formula; symmetry; case; functional; remark; result; observed
TaVWSi6; I4mm; (110) surface, 9.0 Å film; GGA-PBEsol; -; electronic density of states near the Fermi level (within about 0.2 eV) 0.726 states/eV per atom; -
MgMnTi2O6; R3; neutral antisite Ti on the Mn sublattice, supercell size: 40 atoms; DFT-LDA; -; "computed largest Eg near the Fermi energy 0.857 eV; computed occupied-unoccupied gap 0.000 eV"; -
ScInN2; P4/mmm; (1 1 0) facet, 9.1 Å thick layer; GGA-PBE; -; E_vac − E_CBM 3.66 eV; -
barium metal-I; -; -; GGA-PBE; -; K0 9 GPa; bulk modulus = 9.3 GPa (quoted experiment)
silver(I) sulfide; Cmcm; N substituting for S, 1/8 substitution; GGA-PBE; -; "computed largest Eg near the Fermi energy 0.862 eV; computed occupied-unoccupied gap 0.000 eV"; undoped Ag2S (P21/c): band gap = 1.0 eV (300 K)
Y2GaAlN4; P2/m; Pb substituting for Ga, 1/4 substitution; GGA-PBE; doubtful: it includes the strain energy of another functional's geometry; ΔE_sub 3.41 eV; -
TiTaN2; P-3m1; neutral Ti vacancy, 36-atom cell, from the pure elements; r2SCAN+SOC; doubtful: it includes the strain energy of another functional's geometry; formation energy 2.72 eV; -
rocksalt caesium chloride; Fm-3m; (0 0 1) facet, 14.2 Å thick layer; GGA-PBE; -; surface formation energy 0.09 J/m²; -
PtCu2Al6; P-3m1; -; GGA-PBE; -; electronic density of states near the Fermi level (within about 0.4 eV) 0.302 states/eV per atom; -
TiMoSi2; P-6m2; -; GGA-PBEsol; -; cell volume per atom 14.6 A^3/atom; -
ilmenite-type MnNiO3; R-3; neutral Mn monovacancy, supercell size: 40 atoms; r2SCAN+rVV10; -; "computed largest Eg near the Fermi energy 0.285 eV; computed occupied-unoccupied gap 0.000 eV"; MnNiO3 (rhombohedral, R-3): band gap = 2.2 eV (nanostructure, UV-visible absorption)
BiCuSeO; P4/nmm; (1 0 0) facet, 7.9 Å thick layer; r2SCAN meta-GGA; -; E_vac − E_CBM 3.71 eV; -
Al2PAs; P3m1; neutral Al monovacancy (next to 3 As and 1 P), 36-atom supercell, referenced to the pure elements; PBE+D4; doubtful: it includes the strain energy of another functional's geometry; formation energy 4.26 eV; -
lonsdaleite (carbon); -; substitutional As, 1/48 substitution; revPBE+D3(BJ); doubtful: it includes the strain energy of another functional's geometry; ΔE_sub 9.72 eV; -
Pb2SSe; P4/nmm; Sb substituting for S, 1/8 substitution; optB88-vdW; doubtful; "net μ_spin per cell 0.254 μB; largest single-site spin moment (m_max) 0.044 μB"; -
FeCoB; Ima2; (010) surface, 5.0 Å film; GGA-PBE; doubtful: it includes the strain energy of another functional's geometry; surface formation energy 3.38 J/m²; -
CdAg; P-6m2; (11-20) facet, 7.5 Å thick layer; PBE+D3; doubtful; electronic density of states near the Fermi level (within about 0.2 eV) 0.422 states/eV per atom; -
MgIn3; I4/mmm; Zn substituting for In (site 1 of 2), 1/27 substitution; GGA-PBE; -; electronic density of states near the Fermi level (within about 0.4 eV) 0.451 states/eV per atom; -
ZrCuSiAs; P4/nmm; -; GGA-PBEsol; -; cell volume per atom 15.8 A^3/atom; -
HfVS4; P2/c; isolated sheet, 2-layer-thick film; PBE+D3(BJ); -; WF 5.81 eV; -
Zr6Co4GeSi5; Cm; -; MS2; -; electronic density of states near the Fermi level (within about 0.4 eV) 0.714 states/eV per atom; -
2H-elemental silver; -; (11-20) facet, 7.3 Å thick layer; GGA-PBE; doubtful; electronic density of states near the Fermi level (within about 0.2 eV) 0.252 states/eV per atom; -
L10 NiFe; -; -; WC; -; "electronic density of states near the Fermi level (within about 0.2 eV) 0.633 states/eV per atom; avg. Fermi velocity vF 4.585 10⁵ m/s; near-EF spin polarization -27.00 %; largest single-site spin moment (m_max) 2.549 μB"; NiFe (alloy, Fm-3m): ordered moment = 2.6 μB (for Fe, neutron diffuse scattering)
FePdSn4; I422; -; r2SCAN meta-GGA; -; magnetic moment 0.30 μB per atom; -